DFT results

Ti2PtNiSi2 (R3m); r2SCAN meta-GGA; Hill-averaged shear modulus GH 86.39 GPa; E_Hill 222.1 GPa; single-crystal elastic constant C11 291.7 GPa; single-crystal elastic constant C12 117.8 GPa; single-crystal elastic constant C13 104.9 GPa
ZrVS2 (Pmma); DFT (PBEsol); DOS near EF (about ±0.2 eV) 0.795 states/eV per atom; spin polarisation of the electronic states near the Fermi level 6.71 %; largest atomic spin magnetic moment 0.139 μ_B
monoclinic AsSbSeTe2 (#5), at 2 GPa; PET-MAD-S 1.6 (machine-learned potential) (remark: doubtful: it relaxed to a cell whose proportions differ from the given one's by over 8%); atomic volume 30 Å³/atom
cubic IrCr3 (#223), at 5 GPa; r2SCAN meta-GGA; atomic volume 12 Å³/atom [experiment: IrCr3 (Pm-3n) at ambient pressure: volume = 12.85 Å³/atom (diffraction)]
triclinic C20H16Br2 (#2), at 1.5 GPa; DFT-LDA (remark: doubtful); hole effective mass (harmonic mean over directions) 3.106 m₀
Fe3Co2 (P-3m1), -3% biaxial strain in the (0001) plane; DFT (PBEsol); net magnetic moment μ 2.2 μB/atom
tetragonal Al5CuRh4 (#123), -2.4% biaxial strain in the (001) plane; BLYP; atomic volume 14 Å³/atom
cubic AgPd2Mg (#216); r2SCAN meta-GGA; D_calc 8.967 g/cm3; mean nearest-neighbor separation 2.748 Å; lattice parameter a 6.346 Å; minimum distance from Pd to any other atom 2.748 Å
monoclinic WNiO4 (#13), +3% uniaxial strain along [010]; HSE06 hybrid DFT; largest atomic spin magnetic moment 1.745 μ_B; E_strain 5.079 meV per atom; uniaxial normal stress (compression negative) 5.239 GPa [experiment: unstrained WNiO4 (P2/c): ordered moment = 2.25 μB (single crystal, for Ni, single-crystal neutron diffraction)]
cubic Cd3SbCl3 (#221); HSE06 hybrid DFT; atomic volume 26 Å³/atom
monoclinic Ni7Co2Fe3 (#5); MEAM (force field); atomic volume 11 Å³/atom
BeHg3S4 (P-43m), at 2 GPa; r2SCAN meta-GGA; hole effective mass (harmonic mean over directions) 0.857 m₀; median ħω of optical transitions 4.937 eV
orthorhombic CuNi3 (#59); DFT-LDA; net magnetic moment μ 0.4 μB/atom
monoclinic ZrSe3 (#11); rev-vdW-DF2; median ħω of optical transitions 3.356 eV
hexagonal In2AuNi3 (#191); TPSS; atomic volume 17 Å³/atom
tetragonal W4Ta5 (#139); PET-OMat-S (machine-learned potential); lowest zone-centre optic mode frequency (negative when imaginary) 91.70 1/cm